crystal; space group; observed; method; remark; formation energy [eV/atom]
orthorhombic HfRu₂IrO₈; Pmmm; -; DFT (r2SCAN); doubtful: it includes the strain energy of another functional's geometry; -1.72
tetragonal Ti₂TaNi₂Al₁₁; P4mm; -; PET-OMat-S (machine-learned potential); -; -0.33
TaNb3P4; Pmm2; -; DFT (PBEsol); doubtful: it includes the strain energy of another functional's geometry; -1.08
monoclinic Sn₂Ge₃SSe₄; Cm; -; DFT (PBEsol); -; -0.30
trigonal Mo₂S₃Te; P3m1; -; optB88-vdW; doubtful: it includes the strain energy of another functional's geometry; -0.81
Rh3Pt; Imm2; -; DFT (PBE); doubtful: it includes the strain energy of another functional's geometry; 0.06
tetragonal La₂TiRuO₆; P4/mmm; -; DFT (PBEsol); -; -2.73
rhombohedral Ga₇Te₁₀; R32; formation enthalpy -958 kJ/mol (relying on a tabulated enthalpy of Ga₂Te₃, at 298 K, by the electromotive force method); DFT (PBE); -; -0.33